Simulation summary

With GGA-PBE, we obtain for tetragonal MoB a mean atomic volume of 10 Å³/atom. In the lab, it shows a volume of 10.23 Å³/atom (diffraction).